Calculated properties

- Ti₄Rh₅Sn₆ in R-3m: DFT (r2SCAN) largest atomic magnetic moment 0.57 μB, volume magnetization μ0M 0.00 T, abs((N_↑ − N_↓)/(N_↑ + N_↓)) at EF 0.0 %, energy of the lowest non-ferromagnetic order relative to the ferromagnetic state -0.6 meV per magnetic atom
- EuRu₂As₂ in I4/mmm: DFT (r2SCAN) largest atomic magnetic moment 6.82 μB, volume magnetization μ0M 0.86 T, abs((N_↑ − N_↓)/(N_↑ + N_↓)) at EF 32 %, energy of the lowest non-ferromagnetic order relative to the ferromagnetic state 8 meV per magnetic atom [measured: saturation moment per atom = 1.352 μB (polycrystal, 2 K, SQUID magnetometry in 10 kOe)]